Task: estimate the HSE result for TiSc2O5 (No. 36).
Answer: theoretical smallest direct gap 4.994 eV

Q: What does AM05 give for GaVF3 (No. 221)?
A: The volume per atom is 13.7 Å³ per atom.

Task: estimate the GGA-PBEsol result for Sr6S5Se (No. 12).
Answer: E_f -2.19 eV per atom

Task: estimate the vdW-DF3-opt2 result for Zr4InSiN2 (P-6m2).
Answer: N(E) within ~0.2 eV of E_F 0.416 states/eV per atom

Q: What does PBEsol+SOC give for Cu2V (No. 71)?
A: The theoretical band gap is 0.00 eV.

Task: estimate the r²SCAN+D3(BJ)-ATM result for BiCaO3 (No. 146) (under 15 GPa pressure).
Answer: theoretical smallest direct gap 2.901 eV

Task: estimate the r²SCAN result for AlKSi (No. 194).
Answer: conduction-band effective mass 0.35 m₀

Task: estimate the PET-OMAD-S (machine-learned potential) result for ordered Sn0.2Ge0.7Si0.1 (No. 44).
Answer: Debye temperature from elastic wave velocities 283.3 K

Task: estimate the GGA-PBEsol result for PdNiAuSn (I-4m2) (remark: doubtful).
Answer: basal-plane resistivity due to electron-phonon scattering at 300 K 15.85 uOhm cm, phonon-limited resistivity along the c axis at 300 K 12.29 uOhm cm, total EPC strength λ 0.498 and electron mean free path at 300 K 6.598 nm

Q: What does r²SCAN give for Ni2PdPtSi2 (No. 99)?
A: The basal-plane resistivity due to electron-phonon scattering at 300 K is 10.14 uOhm cm, the phonon-limited resistivity along the c axis at 300 K is 12.86 uOhm cm, the total EPC strength λ is 0.125 and the electron mean free path at 300 K is 26.15 nm.

Task: estimate the r²SCAN result for ordered SrGaAlTe0.5S3.5 (No. 8).
Answer: conduction-band effective mass 0.41 m₀

Task: estimate the HISS result for AgMn2GaTe4 (I-42m).
Answer: polycrystalline longitudinal sound velocity 3.508 km s⁻¹, shear sound speed (polycrystalline) 1.729 km s⁻¹ and Debye temperature from elastic wave velocities 182.9 K

Task: estimate the HSE result for Ga2CaS2Te2 (No. 5).
Answer: shear sound speed (polycrystalline) 1.955 km s⁻¹ and Debye temperature from elastic wave velocities 210.4 K

Q: What does GGA-PBEsol give for Y2CaSbN (No. 123) (remark: without LO-TO splitting)?
A: The highest phonon wavenumber at q = 0 (without LO–TO splitting) is 408 1/cm.

Q: What does WC give for KGaSe2 (C2/c) (+2.4% biaxial strain in the (001) plane)?
A: The energy relative to the unstrained structure is 2.126 meV atom⁻¹ and the direction-averaged in-plane stress σ_ip (positive for tension) is 0.501 GPa.

Task: estimate the SCAN result for zinc-blende mercury(II) selenide (No. 216) (-3% isotropic strain within the (111) plane).
Answer: energy relative to the unstrained structure 13.65 meV atom⁻¹ and direction-averaged in-plane stress σ_ip (positive for tension) -2.457 GPa

Q: What does r²SCAN give for Au3LiNa2C6 (No. 155)?
A: The E_f is 0.16 eV per atom.

Q: What does PBEsol+SOC give for antiperovskite InCo3N?
A: The N(E) within ~0.2 eV of E_F is 0.672 states/eV per atom, the largest local magnetic moment (spin contribution) is 0.880 μ_B and the highest atom-resolved orbital moment m_L in absolute value is 0.042 μ_B.

Task: estimate the DFT-LDA result for gallium monosulfide (No. 166) ([0001] axis strained uniaxially by -1.5%).
Answer: theoretical band gap 1.25 eV
In experiments on GaS (3-layer polytype, R-3m), the band gap is 2.55 eV (film, room-temperature photoluminescence).

Q: What does HSE give for InAg2BO4 (No. 82)?
A: The theoretical smallest direct gap is 1.783 eV.

Task: estimate the HSE result for InCdRhIr (No. 216).
Answer: volume per atom 16.4 Å³ per atom

Q: What does HSE give for InPdSr (No. 12)?
A: The E_f is -0.70 eV per atom.

Q: What does PBEsol+DMFT give for SnTaTi2 (No. 63)?
A: The maximum long-time d-shell magnetic moment in the paramagnetic phase is 0.164 μ_B, the largest instantaneous d-shell magnetic moment is 1.646 μ_B and the QP mass enhancement is 1.150.

Q: What does r²SCAN-L give for Cr5Ti (No. 12)?
A: The N(E) within ~0.2 eV of E_F is 0.670 states/eV per atom.

Q: What does RPA@r²SCAN give for ScLiS2 (No. 164)?
A: The E_f is -2.07 eV per atom.

Q: What does BEEF-vdW give for CaBaPF (No. 129)?
A: The E_f is -2.20 eV per atom.

Task: estimate the r²SCAN result for Ga7N2P2As3 (No. 160) (+1.5% isotropic strain within the (0001) plane).
Answer: unit cell dimension a 3.807 Å, lattice constant c 63.92 Å, ρ_calc 4.985 g/cm³, mean distance to the closest neighbouring atom 2.226 Å, shortest Ga–neighbor distance in the first coordination shell 1.942 Å and first-shell Ga bond distance (max.) 2.438 Å

Task: estimate the MN12-SX result for Cu2PbSrSb2 (No. 164).
Answer: theoretical band gap 0.00 eV

Task: estimate the vdW-DF3-opt1 result for SnCuHf (No. 216) (remark: without LO-TO splitting).
Answer: highest phonon wavenumber at q = 0 (without LO–TO splitting) 202 1/cm

Q: What does HSE12 give for InHgCsBr6 (No. 149)?
A: The theoretical smallest direct gap is 3.751 eV.

Task: estimate the WC result for Y4Te3Se2S2 (No. 5) (remark: doubtful: it includes the strain energy of another functional's geometry).
Answer: mixing energy relative to Y4Te3S4 and Y4Te3Se4 in the C2/m structure 13.09 meV atom⁻¹

Task: estimate the PET-MAD-S 1.6 (machine-learned potential) result for In6Au2AgNi3 (No. 148) ((0001) plane strained biaxially by +4.5%, remaining dimensions unchanged) (remark: without LO-TO splitting).
Answer: highest phonon wavenumber at q = 0 (without LO–TO splitting) 197 1/cm